DFT results

Crystal, Space group, Case, Functional, Cell volume per atom [Å³ per atom], experimental value
TaNi, P4/nmm, under biaxial strain of -0.75% in the (001) plane, r2SCAN meta-GGA, 14.2, -
MgHgSeTe, P3m1, -, DFT (PBEsol), 30.6, -
CdZn3Se4, P-4m2, +0.75% biaxial strain in the (110) plane, HSE06 hybrid DFT, 24.7, -
ordered In0.25Ga0.75P0.25As0.75, R3m, +3% [1-100] uniaxial strain, DFT (PBEsol), 23.7, -
Mg5ZnO6, P-4m2, under an applied pressure of 3 GPa, PET-OMAD-S (machine-learned potential), 14.1, -
TiZnB, P-3m1, -, r2SCAN+rVV10, 12.3, -
Pt2PdCu3, P4/mmm, -, DFT (PBEsol), 13.2, -
BAl2N3, Cc, under biaxial strain of +1% in the (100) plane, DFT (PBEsol), 8.9, -
MoGeSi, F222, -, DFT (PBEsol), 14.1, -
orthorhombic InS, -, -, DFT (PBEsol), 23.1, volume = 23.29 Å³/atom (diffraction)
SrO2, Pna2_1, -, CAM-B3LYP, 14.9, SrO2 (I4/mmm): volume = 13.76 Å³/atom (diffraction)
CuCd2InSe4, Cm, +2% biaxial strain in the (010) plane, DFT-LDA, 26.0, -
Ga2InNSb2, Cm, -, HSE06 hybrid DFT, 23.4, -
low-pressure Mg3BN3, -, under an applied pressure of 12 GPa, SOGGA, 11.2, Mg3BN3 (P63/mmc) at ambient pressure: volume = 12.46 Å³/atom (diffraction)
Cd6SSe4Te, P3m1, -, DFT (PBEsol), 28.5, -
CaCAs2, R-3m, -, DFT (PBEsol), 29.4, -